Co-Mo-Pt compound Co3Mo3Pt2 in Pmm2 by PBEsol => magnetic moment 0.25 μB per atom
TiMoIrO9 in P4mm by optB88-vdW+U => magnetic moment 0.07 μB per atom
Cr2O3 (chromium oxide) in Immm, ↑↑↓ by PBEsol => magnetic moment 0.40 μB per atom
Sc2CrMnCSi2 in Cm, ordering with Cm symmetry, 33% of pairs unlike by v2-sregTM => magnetic moment 0.15 μB per atom
Ru-Cu-Zn compound RuCuZn2 in Pm-3m by rMS-RPBEl => magnetic moment 0.08 μB per atom
V-Pt compound VPt3 in Pm-3m by r2SCAN-L => magnetic moment 0.32 μB per atom; vs measured: saturation moment per atom = 0.025 μB (4.2 K, high-field magnetization to 150 kOe)
Mn-Pt-Al compound MnPt2Al in Cmmm, +2% biaxial strain parallel to (010) by HSE06 (remark: not the ground state) => magnetic moment 1.16 μB per atom
KMnVF6 (potassium manganese vanadium fluoride) in P312, -2% biaxial strain parallel to (0001) by HSE06 => magnetic moment 0.78 μB per atom